Calculated properties

BeP₂Rb₄ in R3̄m
functional: r2SCAN meta-GGA
remark: without LO-TO splitting
ω_max(Γ): 864 cm^-1

ordered Sn₀.₂₅Si₀.₇₅ in Cm
functional: DFT-LDA
remark: without LO-TO splitting
ω_max(Γ): 494 cm^-1

BiFe₂O₈Sb in Immm, under uniaxial strain of +1.6% in the [100] direction
functional: HSE06 hybrid DFT
remark: without LO-TO splitting
ω_max(Γ): 740 cm^-1

ClNaO₆Ra₂ in Fm3̄m
functional: HSE06 hybrid DFT
remark: without LO-TO splitting
ω_max(Γ): 670 cm^-1

ordered Ga₀.₅Al₀.₅P in R3̄m, +2% equibiaxial strain in (0001)
functional: DFT (PBEsol)
remark: without LO-TO splitting
ω_max(Γ): 452 cm^-1

Cu₂S₃Sn in Cc, under uniaxial strain of -0.5% in the [001] direction
functional: DFT (PBEsol)
remark: without LO-TO splitting
ω_max(Γ): 347 cm^-1

Al₃CuY₃Zn₂ in P6̄2m
functional: PET-OMAD-S (machine-learned potential)
remark: without LO-TO splitting
ω_max(Γ): 282 cm^-1

Ti4RuCu3 in P4mm
functional: MACE-MPA-0 (machine-learned potential)
remark: without LO-TO splitting
ω_max(Γ): 273 cm^-1

MgCu4Zn in F-43m
functional: r2SCAN meta-GGA
remark: without LO-TO splitting
ω_max(Γ): 342 cm^-1

BInTi₃ in Pm3̄m
functional: HSE06 hybrid DFT
remark: without LO-TO splitting
ω_max(Γ): 700 cm^-1

Cr₃Si in Fm3̄m
functional: SevenNet-0 (machine-learned potential)
remark: without LO-TO splitting
ω_max(Γ): 319 cm^-1

ordered Ge₀.₂₅Si₀.₇₅ in I4̄2d, under uniaxial strain of +1.5% in the [100] direction
functional: HSE06 hybrid DFT
remark: without LO-TO splitting
ω_max(Γ): 505 cm^-1
expt.: Ge0.25Si0.75 (diamond-type random alloy, Fd-3m): highest zone-centre phonon 502 cm⁻¹ (film, 300 K, Raman scattering)